Simulation summary

r2SCAN+D3(BJ) predicts that CdAlInO4 (Imma) has a mean electron effective mass of 0.26 electron masses. DFT (PBEsol) predicts that WC-type NbN (remark: doubtful) has a Drude plasma energy (along c) of 1.405 eV. Measurements on NbN (Fm-3m) find a plasma energy of 9.15 eV (film, Drude-Lorentz fit to a published dielectric function). DFT (PBEsol) predicts that AlP3 (R-3m) has a density of states within about 0.2 eV of the Fermi level of 0.119 states/eV per atom, a shear modulus (Hill average) of 41.15 GPa, a Young's modulus (Hill average) of 105.3 GPa, an elastic constant C11 of 166.8 GPa, an elastic constant C12 of 56.50 GPa and an elastic constant C13 of 44.45 GPa. SCAN+rVV10 gives orthorhombic KLi2F3 (Immm) a computed smallest direct gap of 7.984 eV. DFT (PBEsol) gives ScMo2Al4 (I4/mmm) a bulk modulus of 144 GPa. HSE06 hybrid DFT gives orthorhombic ZnNiCu (Imma) (at the lattice parameters of MgNiCu) a density of states within about 0.2 eV of the Fermi level of 0.329 states/eV per atom. HSEsol+SOC predicts that Hf3In (Pm-3n) (at 6 GPa) has a computed band gap of 0.00 eV. DFT-LDA predicts that tetragonal ZrOTe (P4/nmm) has a volume of 18.7 Å³ per atom. DFT (PBEsol) gives tetragonal ZrTiPt2Si2 (P-4m2) (-2.4% biaxial strain parallel to (100)) (remark: without LO-TO splitting) a highest zone-center phonon frequency of 379 cm⁻¹. HLE17 gives TiSi2C3 (P3m1) (+1% biaxial strain in the (10-10) plane) a computed smallest direct gap of 1.338 eV. HSE06 hybrid DFT gives Cs2Na3H5 (C2/m) an elastic Debye temperature of 211.6 K. r2SCAN meta-GGA predicts that SnGeTe2 (P4/mmm) (remark: doubtful: the cell and its end members may not have kept one structure) has an energy of mixing from SnTe and GeTe in the Fm-3m structure of 27.01 meV/atom. r2SCAN meta-GGA predicts that monoclinic BaSr3Mg2As4 (Cm) ([001] axis strained uniaxially by +0.75%) has a lowest optical phonon at the zone centre (negative if imaginary) of 67.83 cm⁻¹, a mean electronic relative permittivity of 7.614 and a long-wavelength refractive index (mean over directions) of 2.759. OFR2 gives rhombohedral Zr2CO (R-3m) a density of states within about 0.2 eV of the Fermi level of 0.300 states/eV per atom and a mean Fermi velocity of 6.677 10⁵ m/s. DFT (PBEsol) predicts that rhombohedral MgHg2ZnS4 (R3m) has a volume of 23.0 Å³ per atom. PBEsol+U gives tetragonal NaZn2GaO4 (I-42m) (-1% biaxial strain parallel to (110)) a computed smallest direct gap of 2.251 eV.